evGW0@r2SCAN run on monoclinic indium gallium aluminum antimonide (InGaAlSb3) (Cm), -3% uniaxial strain parallel to [001] (remark: doubtful: the k-mesh, or the interpolation on it, may be too coarse) finished: calculated minimum direct band gap = 1.155 eV
PBEsol run on GaAl4P4As (R3m), +3.6% shear strain between [0001] and [11-20] finished: calculated minimum direct band gap = 1.688 eV
HSE06 run on rhombohedral RaSiCl6 (R-3) finished: calculated minimum direct band gap = 4.543 eV, m_h* (harmonic average over directions) = 8.092 m0
M06-SX run on monoclinic Hf2Zr2Se7Te (Pm) finished: calculated minimum direct band gap = 0.624 eV
WC run on tetragonal barium tungsten oxide, uniaxial [001] strain of -3.6%, laterally clamped finished: calculated minimum direct band gap = 4.700 eV
HSE06 run on Al4SiC4 (P63mc), at 1.5 GPa finished: calculated minimum direct band gap = 2.713 eV, m_h* (harmonic average over directions) = 1.022 m0 [measured: Al4SiC4 (hexagonal wurtzite-type Al4SiC4, P63mc) at ambient pressure: smallest direct gap 3.2 eV (phase modulated spectroscopic ellipsometry)]
sX-LDA run on Sc2SeTe2 (R-3m), +1.6% biaxial strain in the (0001) plane finished: calculated minimum direct band gap = 1.563 eV
HSE06 run on Mg4Sn3GeN8 (P1) finished: calculated minimum direct band gap = 2.655 eV
HSE06+D3(BJ) run on triclinic C22H18Cl2N2Pd (P-1) finished: calculated minimum direct band gap = 3.929 eV
HSE06 run on wurtzite BeO (P63mc) finished: calculated minimum direct band gap = 9.622 eV [measured: band gap 10.6 eV]
DD-PBE0 run on B3 beryllium selenide, (111) in-plane biaxial strain of -1% finished: calculated minimum direct band gap = 5.557 eV [measured: unstrained BeSe (zincblende, F-43m): smallest direct gap 5.5 eV (direct gap at zone centre)]
PBEsol run on orthorhombic selenious anhydride (Fdd2) finished: calculated minimum direct band gap = 3.182 eV
DD-PBE0 run on SrAg2SeTe (P3m1) finished: calculated minimum direct band gap = 1.119 eV
PBEsol run on rhombohedral Ba2AuS2Br (R-3m) finished: calculated minimum direct band gap = 2.704 eV
PBE0-1/3 run on monoclinic C28H10F8S4 (P2_1/c) finished: calculated minimum direct band gap = 3.519 eV
HSE06 run on tetragonal aluminum scandium indium nitride (Al3Sc2In2N7) (I4/mmm), (001) in-plane biaxial strain of -0.75% finished: calculated minimum direct band gap = 1.887 eV
GW (G₀W₀@r2SCAN) run on monoclinic BaGe3Te4 (Pm) finished: calculated minimum direct band gap = 1.028 eV, median optical transition energy = 3.313 eV
MS0 run on rhombohedral magnesium mercury zinc selenide (MgHg2Zn2Se5) (R3m) finished: calculated minimum direct band gap = 0.238 eV
GW (G₀W₀@r2SCAN) run on C4H4Cl2 (P-1) finished: calculated minimum direct band gap = 5.623 eV
PBEsol run on monoclinic In2Cu2Hf2Se5S (Pm), +3% uniaxial strain parallel to [100] (remark: doubtful: the gap is so narrow that the bands may be crossed or inverted) finished: calculated minimum direct band gap = 0.085 eV
HSE06 run on rock-salt SrO (Fm-3m), +2% biaxial strain in the (110) plane finished: calculated minimum direct band gap = 4.861 eV, m_h* (harmonic average over directions) = 0.920 m0, E_strain = 8.241 meV per atom, average in-plane stress (tensile positive) = 3.774 GPa [measured: unstrained SrO (NaCl structure, Fm-3m): smallest direct gap 5.79 eV (2 K, at X)]
PBE0 run on trigonal InAl3B2N6 (P3m1), at a pressure of 10 GPa finished: calculated minimum direct band gap = 2.931 eV
HSE06 run on tetragonal Sr3AsClBr2 (P4/mmm) finished: calculated minimum direct band gap = 2.322 eV
HSE06+D3 run on C7BrF4N (Pna21), at 3 GPa finished: calculated minimum direct band gap = 4.051 eV, m_h* (harmonic average over directions) = 2.212 m0